When monoclinic HgZnK$_{8}$P$_{2}$As$_{2}$ (Pm) is calculated with PBEsol, the volume per atom is 35.3 A^3/atom.

We ran PET-OMAD-S (machine-learned potential) on Mg4Cd2SSe2Te3 (Cm) and found that its volume per atom is 29.4 A^3/atom.

We ran r2SCAN on Ba2ZrSnO6 (Fm-3m) and found that its volume per atom is 14.5 A^3/atom.

When orthorhombic W$_{2}$MoO$_{9}$ (Cmmm) is calculated with r2SCAN, the volume per atom is 14.9 A^3/atom.

We ran CHGNet 0.3.0 (machine-learned potential) on alpha-CsHF2 (I4/mcm) and found that its volume per atom is 19.3 A^3/atom.

When spinel In$_{2}$HgS$_{4}$ is calculated with PBEsol, the volume per atom is 23.0 A^3/atom. In the lab, In2HgS4 (Fd-3m) shows a volume of 22.57 Å³/atom (diffraction).

We ran PET-OMAD-S+D3(BJ) (machine-learned potential) on hexagonal CrSi$_{2}$ and found that its volume per atom is 11.2 A^3/atom. In the lab, it shows a volume of 12.02 Å³/atom (diffraction).

When hexagonal AuAg (P6$_{3}$/mmc) is calculated with r2SCAN, the volume per atom is 17.4 A^3/atom.

We ran MACE-MPA-0 (machine-learned potential) on monoclinic Al$_{3}$GaTi$_{3}$Zr (Pm) and found that its volume per atom is 16.8 A^3/atom.

When Al2Si2O7 (C2/c) is calculated with SevenNet-0 (machine-learned potential), the volume per atom is 10.9 A^3/atom.

When GaAlO3 (R32) is calculated with r2SCAN, the volume per atom is 9.1 A^3/atom.

We ran PBEsol on Au4CoCuSn2 (I4mm) and found that its volume per atom is 16.9 A^3/atom.

When Pt6AgAu5 (I4mm) is calculated with PET-OMat-S (machine-learned potential), the volume per atom is 16.7 A^3/atom.

When orthorhombic VNb$_{2}$C$_{3}$ (Immm) is calculated with PBE, the volume per atom is 10.7 A^3/atom.

When BaMgC2O6 (R-3m) is calculated with PBEsol, the volume per atom is 12.1 A^3/atom. Experimentally, BaMgC2O6 (R-3m) has a volume of 12.21 Å³/atom (diffraction).

We ran r2SCAN on cubic HgTe (F-43m) and found that its volume per atom is 35.6 A^3/atom. In the lab, it shows a volume of 34.01 Å³/atom (diffraction).

We ran PET-MAD-S 1.6 (machine-learned potential) on orthorhombic PdHfSi (Pnma) and found that its volume per atom is 16.0 A^3/atom. Measurements on it find a volume of 16.05 Å³/atom (diffraction).

We ran PBEsol on KMo3Te3 (P63/m) and found that its volume per atom is 26.0 A^3/atom.

We ran SevenNet-l3i5 (machine-learned potential) on cubic AlFe$_{4}$GeO$_{8}$ (F-43m) and found that its volume per atom is 10.8 A^3/atom.

We ran PBEsol on chalcopyrite CdGeP$_{2}$ (I-42d) and found that its volume per atom is 22.2 A^3/atom. Experiment gives CdGeP2 (I-42d) a volume of 22.15 Å³/atom (diffraction).

When Ga5P4As (Cm) is calculated with PBE, the volume per atom is 21.4 A^3/atom.

We ran MACE-MPA-0 (machine-learned potential) on Ir3CuCo2Al6 (P-3m1) and found that its volume per atom is 13.0 A^3/atom.

We ran SevenNet-l3i5+D3(BJ) (machine-learned potential) on rock-salt SrS (Fm-3m) and found that its volume per atom is 26.9 A^3/atom. When it is measured, the volume is 27.26 Å³/atom (diffraction).

We ran LDA on tetragonal SnSiGe$_{2}$ (P-4m2) and found that its volume per atom is 24.0 A^3/atom.

When tetragonal WTiO$_{4}$ (I-4m2) is calculated with PBEsol, the volume per atom is 10.8 A^3/atom.

We ran LDA on 3C-SiC and found that its volume per atom is 10.1 A^3/atom. In experiments on SiC (F-43m), the volume is 10.35 Å³/atom (diffraction).

We ran PBE on SrCa (P4/mmm) and found that its volume per atom is 48.7 A^3/atom.

We ran PBE on tetragonal BiAlW (I4mm) and found that its volume per atom is 18.9 A^3/atom.

We ran PBE+D3(BJ) on trigonal Cd$_{2}$Cl$_{3}$Br (P3m1) and found that its volume per atom is 26.0 A^3/atom.

When Ir$_{2}$PdNiSi$_{3}$Ge (No. 6) is calculated with MACE-MPA-0 (machine-learned potential), the volume per atom is 14.4 A^3/atom.

We ran MACE-MPA-0 (machine-learned potential) on ferroelectric NbLiO$_{3}$ (R3c) and found that its volume per atom is 11.2 A^3/atom. Measurements on it find a volume of 10.62 Å³/atom (293 K, diffraction).

We ran PBEsol on vacancy-ordered double perovskite Rb2SnBr6 (Fm-3m) and found that its volume per atom is 33.3 A^3/atom.